Simulation summary

Crystal & Space group & Case & measured & Theory & Result \\
\hline
Sr$_2$NCl & R$\bar{3}$m, rhombohedral & S atom occupying a N lattice site (S$_{\mathrm{N}}$), 1 in 7 & - & PBE & cell length a 3.972 angstrom; lattice parameter c 21.22 angstrom; average distance from the dopant site to its 6 nearest neighbors 2.889 angstrom; atomic volume change ΔΩ/Ω$_0$ 2.518 % \\
TaMoSe$_3$Te & P3m1, trigonal & Nb atom occupying a Ta lattice site (Nb$_{\mathrm{Ta}}$), 1 in 4 & - & PBE+D3(BJ) & cell length a 3.410 angstrom; lattice parameter c 12.81 angstrom; average distance from the dopant site to its 6 nearest neighbors 2.595 angstrom; atomic volume change ΔΩ/Ω$_0$ -0.119 % \\
In & Im$\bar{3}$m, cubic & - & - & PBEsol & cell length a 3.724 angstrom \\
HfZrC$_2$ & R$\bar{3}$m, rhombohedral & - & - & PBEsol & cell length a 3.280 angstrom; lattice parameter c 32.14 angstrom; crystallographic density D$_x$ 9.774 g cm⁻³; ⟨d$_{NN}$⟩ 2.316 angstrom; shortest nearest-neighbor distance 2.309 angstrom \\
alpha-Ge$_3$N$_4$ & - & S atom occupying a N lattice site (S$_{\mathrm{N}}$) (site 3 of 4), 1 in 16 & - & r2SCAN & cell length a 8.451 angstrom; lattice parameter c 5.976 angstrom; average distance from the dopant site to its 3 nearest neighbors 2.229 angstrom; atomic volume change ΔΩ/Ω$_0$ 6.159 % \\
VNbN$_2$ & Cmc2$_1$, orthorhombic & - & - & PBEsol & cell length a 5.489 angstrom; unit cell dimension b 5.675 angstrom; lattice parameter c 4.921 angstrom; crystallographic density D$_x$ 7.447 g cm⁻³; ⟨d$_{NN}$⟩ 2.113 angstrom; shortest nearest-neighbor distance 2.110 angstrom \\
D022 NbAl$_3$ & I4/mmm, tetragonal & - & a = 3.845, c = 8.601 Å (diffraction) & r2SCAN & cell length a 3.830 angstrom; lattice parameter c 8.569 angstrom \\
Ti$_2$PBr & P$\bar{6}$m2, hexagonal & - & - & PBE & cell length a 3.370 angstrom; lattice parameter c 6.933 angstrom; crystallographic density D$_x$ 5.031 g cm⁻³; ⟨d$_{NN}$⟩ 2.543 angstrom; shortest nearest-neighbor distance 2.476 angstrom \\